Measurements on BP (F-43m) find a smallest direct gap of 4.25 eV (film, photo- and electroreflectance). Within HSE06@PBE, cubic BP is found to have a theoretical E$_g$^dir of 4.299 eV. SiTi (space group I-4m2, no. 119) was studied in GGA-PBEsol, where its average DOS within approximately ±0.2 eV of the Fermi level equals 0.411 states/eV per atom and its Fermi-surface average of v$_F$ equals 3.980 10⁵ m/s.